compound & space group & measured & method & remark & result \\
\hline
TaMoN2 & P6_3/mmc & - & PET-OMat-S (machine-learned potential) & - & formation enthalpy -0.8 eV per atom \\
TiTaZrAl5 & P4/mmm & - & PET-OMAD-S (machine-learned potential) & - & lowest Γ-point phonon frequency excluding acoustic modes (imaginary reported as negative) 132.9 cm⁻¹ \\
B1 ScS & - & resistivity 20 μΩ cm (300 K) & DFT-PBEsol & doubtful & intrinsic resistivity at 300 K 28 μΩ-cm \\
rock-salt CsH & Fm-3m & volume 32.40 Å³/atom (diffraction) & revPBE+D3(BJ) & - & V/N 34 A^3/atom \\